formula & symmetry & system & functional & remark & result & experimental value \\
\hline
SrHfSb2Te2 & P4mm & - & PET-OMat-S (machine-learned potential) & - & heat of formation -0.73 eV atom⁻¹ & - \\
AlP & F-43m & on the lattice of AlAs & MACE-MPA-0+D3(BJ) (machine-learned potential) & - & B$_0$ 63 GPa & unstrained AlP (F-43m): bulk modulus = 95 GPa \\
ZrO2 & P42/nmc & +1.2% biaxial strain in the (001) plane & PET-OMAD-S (machine-learned potential) & without LO-TO splitting & highest optical phonon frequency at Γ 624 cm⁻¹ & unstrained ZrO2 (tetragonal, P42/nmc): highest zone-centre phonon = 648 cm⁻¹ (powder, Raman spectroscopy) \\
MgSnGe2Sb4 & Cm & -3% uniaxial strain along [010] & LDA & - & cell volume per atom 24.5 Å3/atom & - \\